Simulation summary

compound  space group  case  method  remark  result  experimental value
rhombohedral AuRbH2  No. 166  -  DSH  -  computed band gap 5.70 eV  -
orthorhombic Ga12Ru3Fe  No. 38  biaxially strained by +3.6% in the (001) plane  evGW0@r²SCAN  -  computed smallest direct gap 0.354 eV  -
LiLuNiSn  F-43m  -1% biaxial strain in the (001) plane  mBJ  -  computed smallest direct gap 0.833 eV  -
triclinic SO2  No. 1  -  rVV10  without LO-TO splitting  highest zone-center phonon frequency 1217 cm-1  SO2 (Aea2): highest zone-centre phonon 1322 cm⁻¹ (infrared absorption)